Simulation summary

Ti2Cd in #139 was studied in LAK, where its electronic density of states near the Fermi level (within about 0.2 eV) equals 0.486 states/eV per atom and its mean magnitude of the group velocity on the Fermi surface equals 3.043 10⁵ m/s. Cu in Fm-3m was studied in LDA, where its electronic density of states near the Fermi level (within about 0.2 eV) equals 0.286 states/eV per atom, its mean magnitude of the group velocity on the Fermi surface equals 11.21 10⁵ m/s, its isotropically averaged Drude plasma energy equals 9.319 eV and its ρ_0λ averaged over transport directions equals 6.384 10⁻¹⁶ Ω m². Experimentally, Cu (Fm-3m) has a plasma energy of 9.04 eV (unscreened Drude value). Within LDA, beta-PdCu (remark: doubtful) is found to have an electronic density of states near the Fermi level (within about 0.2 eV) of 0.684 states/eV per atom. Within r²SCAN+SOC, TiTaCu2 in #225 is found to have an electronic density of states near the Fermi level (within about 0.2 eV) of 1.135 states/eV per atom and a mean magnitude of the group velocity on the Fermi surface of 2.044 10⁵ m/s. Within PBEsol, rutile IrO2 (pressure: 3 GPa) is found to have an electronic density of states near the Fermi level (within about 0.2 eV) of 0.469 states/eV per atom, an isotropic shear modulus μ (Hill approximation) of 101.3 GPa, an aggregate Young's modulus Y (VRH) of 274.5 GPa, a second-order elastic constant C11 of 344.1 GPa, a second-order elastic constant C12 of 298.7 GPa and a second-order elastic constant C13 of 233.8 GPa. AgCu2Sn in #187 was studied in r2SCAN, where its electronic density of states near the Fermi level (within about 0.2 eV) equals 0.398 states/eV per atom and its mean magnitude of the group velocity on the Fermi surface equals 9.805 10⁵ m/s. AlB2-type NbB2 (+0.5% strain applied along the [0001] axis) was studied in WC, where its electronic density of states near the Fermi level (within about 0.2 eV) equals 0.339 states/eV per atom, its mean magnitude of the group velocity on the Fermi surface equals 8.258 10⁵ m/s, its strain energy equals 0.245 meV/atom and its stress along the uniaxial loading direction (positive for tension) equals 1.887 GPa. AgSn3 in P-3m1 (on the lattice of AgIn3) was studied in PBE, where its electronic density of states near the Fermi level (within about 0.2 eV) equals 0.511 states/eV per atom. Within PBEsol, Mg2FeCl6 in #225 is found to have an electronic density of states near the Fermi level (within about 0.2 eV) of 0.447 states/eV per atom, a spin polarisation near the Fermi level of -71.61 % and a highest spin moment of any atom of 0.336 μB. Within LDA, A15 Ta3Au in #223 is found to have an electronic density of states near the Fermi level (within about 0.2 eV) of 1.379 states/eV per atom. TaC in #189 was studied in r2SCAN, where its electronic density of states near the Fermi level (within about 0.2 eV) equals 0.549 states/eV per atom, its isotropically averaged Drude plasma energy equals 2.929 eV, its intraband plasma frequency ω_p (E ∥ ab) equals 2.833 eV, its ħω_p,c equals 3.113 eV, its ρ_0λ averaged over transport directions equals 15.38 10⁻¹⁶ Ω m² and its basal-plane resistivity scaling figure of merit (ρ_0λ) equals 17.30 10⁻¹⁶ Ω m². In experiments on TaC (Fm-3m), the plasma energy is 7.9 eV (fit to optical phase data). TiW2N3 in #187 was studied in r2SCAN, where its electronic density of states near the Fermi level (within about 0.2 eV) equals 0.356 states/eV per atom, its isotropically averaged Drude plasma energy equals 4.172 eV, its intraband plasma frequency ω_p (E ∥ ab) equals 4.600 eV, its ħω_p,c equals 3.146 eV, its ρ_0λ averaged over transport directions equals 12.48 10⁻¹⁶ Ω m² and its basal-plane resistivity scaling figure of merit (ρ_0λ) equals 10.73 10⁻¹⁶ Ω m². Within WC, TaWMoRh in #216 is found to have an electronic density of states near the Fermi level (within about 0.2 eV) of 1.214 states/eV per atom and a mean magnitude of the group velocity on the Fermi surface of 3.154 10⁵ m/s. NbIr3 in #221 (lattice parameters set to HfIr3 values) was studied in r²SCAN+rVV10, where its electronic density of states near the Fermi level (within about 0.2 eV) equals 0.358 states/eV per atom and its mean magnitude of the group velocity on the Fermi surface equals 6.281 10⁵ m/s. Within r2SCAN, LiTlO2 in #141 (lattice parameters set to LiScO2 values) is found to have an electronic density of states near the Fermi level (within about 0.2 eV) of 0.047 states/eV per atom. Within r2SCAN, rock-salt ZnSe (remark: doubtful) is found to have an electronic density of states near the Fermi level (within about 0.2 eV) of 0.179 states/eV per atom. CsCl-type IrAl was studied in PBEsol (remark: doubtful), where its electronic density of states near the Fermi level (within about 0.2 eV) equals 0.234 states/eV per atom. Within PBE, anti-NiAs-type NbN (biaxial ε_∥ = +2.4%, (0001) plane) is found to have an electronic density of states near the Fermi level (within about 0.2 eV) of 0.237 states/eV per atom and a mean magnitude of the group velocity on the Fermi surface of 4.908 10⁵ m/s. LaCu2 in #191 (pressure: 5 GPa) was studied in r2SCAN, where its electronic density of states near the Fermi level (within about 0.2 eV) equals 0.566 states/eV per atom, its mean magnitude of the group velocity on the Fermi surface equals 5.751 10⁵ m/s, its isotropically averaged Drude plasma energy equals 5.464 eV, its intraband plasma frequency ω_p (E ∥ ab) equals 5.862 eV, its ħω_p,c equals 4.565 eV and its ρ_0λ averaged over transport directions equals 10.80 10⁻¹⁶ Ω m². Within LDA, NiSe in #194 (lattice parameters set to NiS values) is found to have an electronic density of states near the Fermi level (within about 0.2 eV) of 0.499 states/eV per atom, a mean magnitude of the group velocity on the Fermi surface of 4.687 10⁵ m/s and a highest spin moment of any atom of 0.000 μB. B1 ZrC was studied in LDA, where its electronic density of states near the Fermi level (within about 0.2 eV) equals 0.151 states/eV per atom and its mean magnitude of the group velocity on the Fermi surface equals 5.613 10⁵ m/s. NbWMo2 in #225 was studied in PBE, where its electronic density of states near the Fermi level (within about 0.2 eV) equals 0.489 states/eV per atom and its mean magnitude of the group velocity on the Fermi surface equals 7.141 10⁵ m/s. HfZrBSi in #123 (lattice parameters set to HfZrCSi values) was studied in r2SCAN, where its electronic density of states near the Fermi level (within about 0.2 eV) equals 0.353 states/eV per atom and its mean magnitude of the group velocity on the Fermi surface equals 7.444 10⁵ m/s. Within PW91, Au5Sn in R32 (+2.4% uniaxial strain along [0001]) is found to have an electronic density of states near the Fermi level (within about 0.2 eV) of 0.235 states/eV per atom.